Computed values

a calculation of Eu²⁺'s light (r²SCAN+U ΔSCF and a learned potential's force constants) gives BaCsI3 in Cmcm a spectral width of Eu(II) luminescence at 300 K of 155 meV.
a calculation of Eu²⁺'s light (r²SCAN+U ΔSCF and a learned potential's force constants) predicts that K3B6O10Br in R3m has a spectral width of Eu(II) luminescence at 300 K of 290 meV.